La2Zn2GeIn (space group Amm2)
functional: HSE06
volume: 25 Å³ per atom

K3La2TbS6 (space group C2/m)
functional: PBEsol
shear modulus (Hill average): 24.97 GPa
Young's modulus (Hill average): 62.44 GPa
highest zone-centre vibration of the computed cell: 250.1 cm⁻¹
largest spin moment on one atom: 5.860 μB
energy of mixing from KTbS2 and KLaS2 in the R-3m structure: 5.099 meV/atom
Poisson's ratio (Hill average): 0.250

AgCd2GaTe4 (space group I-42m), (001) biaxial strain, ε∥ = +1%, ε⊥ = 0
functional: DD-r²SCANH
calculated band gap: 1.5 eV

BaAlAu2Ga (space group I-4m2)
functional: PET-OMat-S (machine-learned potential)
shear modulus (Hill average): 16.03 GPa
Young's modulus (Hill average): 43.76 GPa
elastic constant C11: 90.83 GPa
elastic constant C12: 45.28 GPa
elastic constant C13: 37.90 GPa
elastic constant C33: 69.24 GPa

cobalt distannide (CoSn2) (space group Fm-3m), (001) biaxial strain, ε = -1%
functional: WC
density of states within about 0.2 eV of the Fermi level: 0.564 states/eV per atom
mean Fermi velocity: 5.708 10⁵ m/s
energy relative to the unstrained cell: 2.273 meV/atom
mean in-plane stress, positive in tension: -1.973 GPa

RbMgRhCl6 (space group P312)
functional: r²SCAN+D3(BJ)
static dielectric constant: 5

In3GaP4 (space group P3m1)
functional: PBEsol
calculated band gap: 0.5 eV
measured: In0.75Ga0.25P (P63mc): band gap 1.6 eV (nanostructure, 10 K, photoluminescence assigned to band-to-band emission)

Ti3Cu4 (space group I4/mmm), uniaxial strain ∥ [001]: -1%
functional: r2SCAN
magnetic moment: 0.1 μB per atom

NaY2AgSe4 (space group P2/m), uniaxial strain ∥ [010]: -2%
functional: HLE17
calculated band gap: 2.2 eV

MgCo3Al2 (space group P4/mmm)
functional: HISS
density of states within about 0.2 eV of the Fermi level: 0.193 states/eV per atom

Rb4OBrI (space group I4mm)
functional: SCAN+rVV10
formation energy: -1.7 eV per atom

Pd4Ag (space group C2/m)
functional: r2SCAN
density of states within about 0.4 eV of the Fermi level: 1.383 states/eV per atom

Sn2STe3 (space group Cm)
functional: rVV10
density of states within about 0.2 eV of the Fermi level: 0.301 states/eV per atom

Mn2Fe7 (space group P-31m)
functional: PET-OMat-S (machine-learned potential)
remark: not the ground state; without LO-TO splitting
highest zone-center phonon: 241 cm⁻¹

CrB-type scandium monosilicide (space group Cmcm), uniaxial strain ∥ [010]: -1%
functional: WC
density of states within about 0.2 eV of the Fermi level: 0.533 states/eV per atom
mean Fermi velocity: 4.206 10⁵ m/s

HgIn2Te2Se2 (space group P2)
functional: r2SCAN
electron effective mass: 0.11 electron masses